| formula | symmetry | method | cell volume per atom [A^3/atom] | measured |
|---|---|---|---|---|
| GaCrV3Se8 | R3m | r²SCAN | 21.3 | - |
| MgGaAlS<sub>4</sub> | I-4 | r²SCAN | 22.1 | - |
| HgAu2F8 | P4/mcc | r²SCAN | 15.9 | volume = 15.70 Å³/atom (diffraction) |
| LiV(PO<sub>4</sub>)F | P-1 | r2SCAN+U | 10.9 | - |
| Pd<sub>3</sub>V<sub>2</sub>S<sub>8</sub> | P-3m1 | r2SCAN+rVV10 | 22.1 | - |
| Na<sub>2</sub>Li(NH<sub>2</sub>)<sub>3</sub> | P4<sub>2</sub>/m | r²SCAN | 8.7 | - |
| AgAlGeTe<sub>4</sub> | I-4 | r2SCAN+rVV10 | 30.9 | - |
| CaSiP<sub>2</sub> | P4<sub>1</sub>2<sub>1</sub>2 | r²SCAN | 21.2 | - |
| Cu<sub>2</sub>F<sub>5</sub> | C2/c | r²SCAN | 11.1 | - |
| CaLaAl3O7 | P21 | r²SCAN | 13.1 | - |
| CuMnSbO<sub>6</sub> | P4<sub>2</sub>nm | r2SCAN+U | 10.2 | - |
| FeVF6 | R-3 | r2SCAN+U | 12.5 | - |
| Sr5Al2F16 | Ccce | r²SCAN | 14.2 | volume = 14.28 Å³/atom (diffraction) |
| Li<sub>3</sub>Ga(BO<sub>3</sub>)<sub>2</sub> | P-1 | r²SCAN | 9.7 | volume = 9.46 Å³/atom (diffraction) |
| BeZnGe2As4 | I-42m | r²SCAN | 21.1 | - |
| gamma-MnO(OH) | P21/c | r2SCAN+U | 8.5 | volume = 8.45 Å³/atom (diffraction) |
| Sr<sub>2</sub>Ag(BO<sub>3</sub>)<sub>2</sub> | C2/m | r²SCAN | 12.6 | - |
| BaPtV<sub>2</sub>O<sub>8</sub> | C2/m | r²SCAN | 15.2 | - |
| LiTlHPO<sub>3</sub> | C2 | r2SCAN+rVV10 | 13.5 | volume = 13.84 Å³/atom (diffraction) |
| Ba2SrUO6 | P21/c | r²SCAN | 17.4 | - |
| Nb<sub>2</sub>O<sub>3</sub> | C2/c | r²SCAN | 11.3 | - |
| Na<sub>3</sub>Ag<sub>3</sub>W<sub>2</sub>O<sub>6</sub>F<sub>6</sub> | R-3 | r²SCAN | 13.5 | volume = 13.63 Å³/atom (diffraction) |
| VO(SeO<sub>3</sub>) | P2<sub>1</sub>/c | r2SCAN+U | 12.9 | - |
| Ag3CrF8 | C222 | r2SCAN+U | 16.3 | - |